Calculated properties

Measurements on unstrained Sr3SiO (Pnma) find a volume of 25.54 Å³/atom (diffraction).
Q: What does MACE-MPA-0 (machine-learned potential) give for orthorhombic antiperovskite Sr$_3$SiO (+2.4% biaxial strain in the (001) plane)?
A: The cell volume per atom is 27 Å³ per atom.

Q: What does DFT (PBEsol) give for Pt3CuAl4 in Pmmm?
A: The density of states within about 0.2 eV of the Fermi energy is 0.280 states/eV per atom.

Q: What does DFT (PBEsol) give for TeO3 in R-3c (-1.6% uniaxial strain along [0001])?
A: The hole conductivity effective mass (directional harmonic mean) is 2.502 m_0, the elastic strain energy is 1.734 meV/atom and the uniaxial stress (+ tensile, − compressive) is -2.920 GPa.

Task: estimate the PET-MAD-S 1.6+D3(BJ) (machine-learned potential) result for C$_2$H$_5$F$_6$N$_2$As in P2$_1$/c.
Answer: G$_H$ 7.17 GPa, VRH Young's modulus 19.00 GPa and polycrystalline Poisson's ratio ν (Hill average) 0.325

Experiment gives SnO2 (rutile, P42/mnm) a band gap of 3.5 eV.
Q: What does r2SCAN meta-GGA give for SnO2 in C2/m?
A: The calculated lowest direct band-gap energy E$_{dir}$ is 2.211 eV.

Experiment gives TmMn2Ge2 (I4/mmm) an ordered moment of 6.63 μB (polycrystal, for Tm, 2 K, neutron powder diffraction).
Q: What does LDA (VWN) give for tetragonal TmMn2Ge2 in I4/mmm?
A: The density of states within about 0.2 eV of the Fermi energy is 4.411 states/eV per atom, the degree of spin polarisation around E$_F$ is 1.15 % and the largest local spin magnetic moment μ$_{spin}$ is 1.930 μ_B.

Q: What does HSE06 hybrid DFT give for BiHgSrNa in F$\bar{4}$3m (-3% biaxial strain in the (001) plane) (remark: doubtful)?
A: The hole conductivity effective mass (directional harmonic mean) is 0.159 m_0.

Q: What does PBE0 give for monoclinic AsFCl2 in Cm?
A: The calculated lowest direct band-gap energy E$_{dir}$ is 5.544 eV.

Task: estimate the TASK result for SnTi$_2$BaO$_6$ in P4/mmm.
Answer: calculated lowest direct band-gap energy E$_{dir}$ 2.178 eV

Task: estimate the DFT (PBEsol) result for GaCsSe$_2$ in C2/c.
Answer: hole conductivity effective mass (directional harmonic mean) 1.237 m_0, G$_H$ 6.98 GPa, VRH Young's modulus 17.89 GPa, polycrystalline Poisson's ratio ν (Hill average) 0.282 and v$_L$ (polycrystal) 2.262 km s⁻¹

Q: What does DFT (PBEsol) give for CdNa$_2$STe in P3m1?
A: The cell volume per atom is 26 Å³ per atom.

Q: What does rev-vdW-DF2 give for montroydite (HgO) (-2.4% biaxial strain in the (010) plane, other dimensions held) (remark: doubtful)?
A: The hole conductivity effective mass (directional harmonic mean) is 1.122 m_0.

Task: estimate the GAM result for TaSiP in P4/nmm (remark: without LO-TO splitting).
Answer: highest Γ-point phonon frequency 576 1/cm

Task: estimate the SCAN+rVV10 result for SnAgBaNaS$_4$ in I$\bar{4}$.
Answer: cell volume per atom 25 Å³ per atom

Q: What does HSE06 hybrid DFT give for Cd$_2$Ba$_2$Sb$_2$O in I4/mmm (on the lattice of Ba2Sr2Sb2O)?
A: The calculated E$_g$ is 0.0 eV.

Task: estimate the DFT (PBEsol) result for ordered Al$_{0.8}$Ga$_{0.2}$P in I$\bar{4}$.
Answer: cell volume per atom 20 Å³ per atom

Task: estimate the r2SCAN+rVV10 result for NiCu$_2$ in P$\bar{3}$m1.
Answer: enthalpy of formation 0.0 eV atom⁻¹

Task: estimate the DFT (PBEsol) result for Cs$_2$GeCl$_2$At$_2$ in I4/mmm (on the lattice of Cs2SnCl2At2).
Answer: electron effective mass 0.32 m_0

Q: What does MACE-MPA-0 (machine-learned potential) give for InPd$_5$Zr$_4$ in P4/mmm (+1% uniaxial strain along [110])?
A: The cell volume per atom is 19 Å³ per atom.

Task: estimate the DFT (PBEsol) result for CoFe$_3$Hf$_4$ in Pmmm.
Answer: density of states within about 0.2 eV of the Fermi energy 0.616 states/eV per atom, degree of spin polarisation around E$_F$ 41.30 %, largest local spin magnetic moment μ$_{spin}$ 0.580 μ_B, magnetocrystalline anisotropy energy (MAE, easy axis positive) 0.001 meV/atom, E$_{MCA}$/V (easy axis positive) 0.012 MJ/m³ and m$_L$ (most magnetic element) 0.040 μ_B

Q: What does PBEsol+DMFT give for CaNi3SiGe3O12 in R-3?
A: The largest screened d-shell local moment in the paramagnetic phase is 1.881 μ_B and the largest unscreened (instantaneous) d-shell local moment is 1.913 μ_B.

Task: estimate the DFT-LDA result for NiCoFeV in Pmmm (on the lattice of VFeCoAg) (remark: doubtful).
Answer: density of states within about 0.2 eV of the Fermi energy 0.675 states/eV per atom, Fermi-surface average of v$_F$ 2.543 10⁵ m/s, degree of spin polarisation around E$_F$ -79.96 % and largest local spin magnetic moment μ$_{spin}$ 1.924 μ_B

Task: estimate the r2SCAN+D3(BJ) result for C2Cl16Si6 in P-1.
Answer: softest optical mode frequency at q = 0 (negative if unstable) 28.40 1/cm

Q: What does HISS give for C$_{14}$H$_{24}$Sn$_2$ in C2/m?
A: The calculated E$_g$ is 6.1 eV.

Task: estimate the r2SCAN meta-GGA result for In$_3$AuNi in P2/m.
Answer: Ni-site bond length averaged over the 11 nearest neighbours 2.866 Å

Task: estimate the evGW0@r2SCAN result for BTe$_3$O$_3$F$_{15}$ in P6$_3$/m (-1.5% biaxial strain in the (0001) plane).
Answer: calculated lowest direct band-gap energy E$_{dir}$ 9.673 eV

Task: estimate the DFT (PBEsol) result for VFeAs2 in Pmc21 (spins up-up-down-down).
Answer: density of states within about 0.4 eV of the Fermi energy 0.884 states/eV per atom, largest local spin magnetic moment μ$_{spin}$ 1.183 μ_B and energy referenced to the calculation started from parallel spins 20.54 meV per Fe atom

Task: estimate the HSE06 hybrid DFT result for BaAg2TlSe4 in I-42m (remark: without LO-TO splitting).
Answer: highest Γ-point phonon frequency 182 1/cm

Q: What does PET-OMat-S (machine-learned potential) give for Al$_3$PdCo$_2$Zr$_3$ in P$\bar{6}$2m (remark: without LO-TO splitting)?
A: The highest Γ-point phonon frequency is 342 1/cm.

Task: estimate the r2SCAN+rVV10 result for C$_{12}$H$_{12}$N$_2$Se$_2$ in P$\bar{1}$ (at 3 GPa).
Answer: cell volume per atom 9 Å³ per atom

Q: What does HSE03 give for Na$_2$AuAsS$_4$ in Pmn2$_1$?
A: The calculated E$_g$ is 1.8 eV.

Task: estimate the HSE06 hybrid DFT result for Pt$_4$Ti$_2$HfSb$_4$ in Ama2.
Answer: energy difference ΔE with respect to the I$\bar{4}$2m ordered configuration -3.137 meV/atom